HSE06+D3(BJ) gives Nb2W2S7Te in P3m1, No. 156 a calculated band gap E_g of 0.00 eV.
HSE06 hybrid DFT predicts that MoPdTe4 in Cm has a calculated band gap E_g of 0.00 eV.
HISS gives Au3Sn in Pmmn, No. 59 a calculated band gap E_g of 0.00 eV.
HSE06 hybrid DFT gives ZnPt4Ni2Pd2 in Imm2, No. 44 a calculated band gap E_g of 0.00 eV.
r²SCAN+SOC predicts that SrCu2GeSb2 in P-3m1, No. 164 (on the lattice of SrCu2SnSb2) has a calculated band gap E_g of 0.00 eV.
CAM-B3LYP gives TlHgNO3Cl2 in P63/mmc a calculated band gap E_g of 7.51 eV.
DSH predicts that copper(I) dicyanamide in Cmcm, No. 63 (+2% uniaxial strain along [001]) has a calculated band gap E_g of 5.09 eV.
HSE06+D3(BJ) predicts that Ti3SeTe5 in P3m1, No. 156 (on the lattice of Zr3SeTe5) has a calculated band gap E_g of 0.00 eV.
DD-RSH-CAM gives chalcopyrite CuBSe2 in I-42d, No. 122 (at 3 GPa) a calculated band gap E_g of 2.53 eV.
PBEsol+U predicts that U4Te3O4 in I4/mmm (remark: doubtful) has a calculated band gap E_g of 0.00 eV.
v2-sregTM gives Rh2Al3In3 in Pmc21 (at 6 GPa) a calculated band gap E_g of 0.00 eV.
In the lab, Ba2BiTaO6 (R-3) shows a band gap of 3.2 eV (film, 40 nm, optical absorption). PBE0 predicts that Ba2BiTaO6 in C2/m has a calculated band gap E_g of 4.25 eV.
HSE06 hybrid DFT gives PbAl2ZrO6 in Amm2, No. 38 a calculated band gap E_g of 4.60 eV.
HSE06 hybrid DFT predicts that Sc8Ge4TeSe3 in R-3m, No. 166 has a calculated band gap E_g of 0.00 eV.
Experimentally, Ni2B (I4/mcm) has a band gap of 0 eV (metallic, no gap). LDA (VWN) gives Ni2B in I4/mcm a calculated band gap E_g of 0.00 eV.
AM05 gives Ba3Al2In4 in C2/m, No. 12 a calculated band gap E_g of 0.00 eV.
HSE06 hybrid DFT gives Pd2Pt3Ni2 in I4mm, No. 107 a calculated band gap E_g of 0.00 eV.
HSE06 hybrid DFT predicts that In3Al2PSb4 in Cm has a calculated band gap E_g of 0.83 eV.
sX-LDA predicts that SnGeSi10 in P3m1, No. 156 (remark: doubtful: the gap is so narrow that the bands may be crossed or inverted) has a calculated band gap E_g of 0.13 eV.
r²SCAN+rVV10 gives Zr4Pt2NiPd in P1 a calculated band gap E_g of 0.00 eV.
Measurements on CdSe (F-43m) find a band gap of 1.7 eV (zincblende, 300 K). DFT (PBEsol) gives cubic cadmium(II) selenide in F-43m, No. 216 a calculated band gap E_g of 0.48 eV.
HSE06+D3(BJ) predicts that CH6N3O4Re in P-1 has a calculated band gap E_g of 4.85 eV.
r²SCAN+SOC predicts that Zr5Se4 in I4/m has a calculated band gap E_g of 0.00 eV.
r²SCAN-L predicts that HfTiAsSb in P3m1, No. 156 (P3m1 order with 25% unlike pairs) has a calculated band gap E_g of 0.00 eV.